{"compound": "ilmenite LiNbO3", "system": "point defect H_i^0, 40-atom cell", "method": "PBEsol", "net spin magnetic moment per cell [μ_B]": 1, "largest local spin magnetic moment μ_spin [μ_B]": 0.191}
{"compound": "ordered Mg0.25Zn0.75O", "space_group": "No. 156", "system": "point defect Cu_Mg, 1 in 4", "method": "HSE06", "calculated energy gap between occupied and unoccupied states [eV]": 2.774, "net spin magnetic moment per cell [μ_B]": 1, "largest local spin magnetic moment μ_spin [μ_B]": 0.780}
{"compound": "rock-salt ZnO", "space_group": "Fm-3m", "system": "(110) surface, 6.0 Å film", "method": "PBE", "remark": "doubtful: it includes the strain energy of another functional's geometry", "surface energy σ [J m⁻²]": 1.27}
{"compound": "chalcopyrite MgSiAs2", "space_group": "I-42d", "system": "neutral H interstitial, 32-atom cell, from the pure elements", "method": "PET-MAD-S 1.6 (machine-learned potential)", "defect formation enthalpy ΔHf [eV]": 1.06}
{"compound": "Ag3CuNi2Sn2", "space_group": "No. 38", "system": "point defect V_Ag^0 (next to 4 Ag, 4 Ni and 4 Sn), 32-atom cell, from the pure elements", "method": "MACE-MPA-0 (machine-learned potential)", "defect formation enthalpy ΔHf [eV]": 0.21}
{"compound": "(10-10) WZ AlAs surface", "system": "13.9 Å film", "method": "LAK", "remark": "doubtful: it includes the strain energy of another functional's geometry", "surface energy σ [J m⁻²]": 0.79}
{"compound": "3R-MoSe2", "space_group": "R3m", "method": "HSE06@PBE", "calculated E_gap [eV]": 1.27, "expt.": "MoSe2 (R3m): optical gap 1.54 eV (nanostructure, 1 layer, photoluminescence)"}
{"compound": "(11-20) IrRh2 surface", "space_group": "No. 164", "system": "6.8 Å film", "method": "MACE-MPA-0 (machine-learned potential)", "surface energy σ [J m⁻²]": 2.59}
{"compound": "TiCl4", "space_group": "No. 15", "method": "PBE+D3(BJ)", "average volume per atom [A^3/atom]": 24.6, "expt.": "TiCl4 (P21/c): volume 29.62 Å³/atom (150 K, diffraction)"}
{"compound": "(11-20) InBP2 surface", "space_group": "No. 156", "system": "3.6 Å film", "method": "PBE", "remark": "doubtful: it includes the strain energy of another functional's geometry", "surface energy σ [J m⁻²]": 0.06}
{"compound": "ZnSiO3", "space_group": "No. 44", "system": "point defect V_Zn^0, 30-atom cell, from the pure elements", "method": "AM05", "remark": "doubtful: it includes the strain energy of another functional's geometry", "defect formation enthalpy ΔHf [eV]": 5.08}
{"compound": "Mn3Zn2Al", "space_group": "No. 123", "method": "PBE", "a [Å]": 2.748, "length of lattice vector c [Å]": 10.67, "density [g/cm^3]": 6.649, "mean nearest-neighbor separation [Å]": 2.630, "minimum distance between any two atoms [Å]": 2.619}
{"compound": "CoNi3Al4", "space_group": "No. 229", "method": "PET-OMat-S (machine-learned potential)", "elastic Debye temperature θD [K]": 493.1}
{"compound": "TeSe3", "space_group": "No. 229", "method": "LAK", "average volume per atom [A^3/atom]": 25.8}
{"compound": "β-tin-type InSb", "space_group": "No. 119", "method": "PBEsol", "a [Å]": 5.807, "length of lattice vector c [Å]": 3.172, "density [g/cm^3]": 7.346, "mean nearest-neighbor separation [Å]": 3.010, "minimum distance between any two atoms [Å]": 3.010, "expt.": "InSb (zincblende, F-43m): density 5780 kg/m³, or 5.78 g/cm³ (298 K)"}
{"compound": "(100) MnP-type NiSi surface", "system": "5.2 Å film", "method": "PBE", "electronic density of states near the Fermi level (within about 0.2 eV) [states/eV per atom]": 0.729}
{"compound": "AuTlI4", "space_group": "P21/c", "system": "sheet, 2 layers", "method": "HSEsol", "ionization energy [eV]": 6.52}
{"compound": "NaTiO2", "space_group": "No. 160", "system": "point defect V_Ti^0, 28-atom cell, from the pure elements", "method": "r2SCAN+D3(BJ)", "remark": "doubtful: it includes the strain energy of another functional's geometry", "defect formation enthalpy ΔHf [eV]": 1.17}
{"compound": "(110) zircon-type HfSiO4 surface", "system": "9.4 Å film", "method": "r2SCAN", "ionization energy [eV]": 8.22}
{"compound": "IrNi7Ge2Si6", "space_group": "No. 6", "system": "point defect Si_i^0, 32-atom cell, from the pure elements", "method": "PBE", "defect formation enthalpy ΔHf [eV]": 2.61}
{"compound": "vacancy-ordered double perovskite Rb2WCl6", "space_group": "Fm-3m", "system": "neutral Cl vacancy, 36-atom cell", "method": "PBEsol", "remark": "doubtful: the average over energy may be far from the value at the Fermi level itself, and can even change the other way", "electronic density of states near the Fermi level (within about 0.4 eV) [states/eV per atom]": 0.811}
{"compound": "ordered Sn0.5Si0.5O2", "space_group": "No. 65", "system": "point defect In_Si, 1 in 4", "method": "PBEsol", "remark": "doubtful", "substitution energy [eV]": 4.78}
{"compound": "LaNiBN", "space_group": "No. 129", "method": "PBE", "average volume per atom [A^3/atom]": 13.1, "expt.": "volume 13.29 Å³/atom (diffraction)"}
{"compound": "Ga2Al3P3As2", "space_group": "Imm2", "method": "PBE", "a [Å]": 3.959, "lattice parameter b [Å]": 19.78, "length of lattice vector c [Å]": 5.594}
{"compound": "VWSi4", "space_group": "No. 65", "method": "PBEsol", "electronic density of states near the Fermi level (within about 0.2 eV) [states/eV per atom]": 0.325}
{"compound": "(010) KY2AgO4 surface", "space_group": "No. 12", "system": "3.4 Å film", "method": "PBE", "ionization energy [eV]": 3.77}
{"compound": "ordered InP0.5As0.5", "space_group": "No. 1", "system": "point defect Sn_In (site 2 of 6), 1 in 12", "method": "PBE", "a [Å]": 4.313, "lattice parameter b [Å]": 7.442, "length of lattice vector c [Å]": 11.35, "average distance from the impurity site to the 4 nearest atoms [Å]": 2.644, "per-atom volume change ΔV/V0 [%]": 1.099}
{"compound": "sulvanite Cu3VS4", "method": "PBE", "a [Å]": 5.435, "density [g/cm^3]": 3.824, "mean nearest-neighbor separation [Å]": 2.252, "average bond length from S to its 4 closest atoms [Å]": 2.288, "expt.": "a = 5.391 Å (sulvanite, X-ray diffraction), density 4 g/cm³ (sulvanite)"}
{"compound": "(110) NaCl-type CaTe surface", "system": "6.7 Å film", "method": "LAK", "conduction band minimum below the vacuum level [eV]": 2.94, "expt.": "CaTe (Fm-3m): electron affinity 3.53 eV (temperature dependence of conductivity and thermionic emission)"}
{"compound": "Ge4Te3S", "space_group": "R3m", "method": "PBEsol", "C44 [GPa]": 45.56, "Γ-point frequency of the computational cell's topmost phonon branch [1/cm]": 231.6, "enthalpy of mixing ΔH_mix from the R3m end members GeTe and GeS [meV atom⁻¹]": 28.63, "ν (Hill average)": 0.236, "longitudinal sound speed in the polycrystalline material [km s⁻¹]": 3.788, "shear sound speed (polycrystalline) [km s⁻¹]": 2.227}
{"compound": "NbW3", "space_group": "Fm-3m", "method": "AM05", "calculated E_gap [eV]": 0.00}
{"compound": "(11-20) CoZnTe2 surface", "space_group": "No. 160", "system": "6.2 Å film", "method": "PBEsol", "work function φ [eV]": 4.91}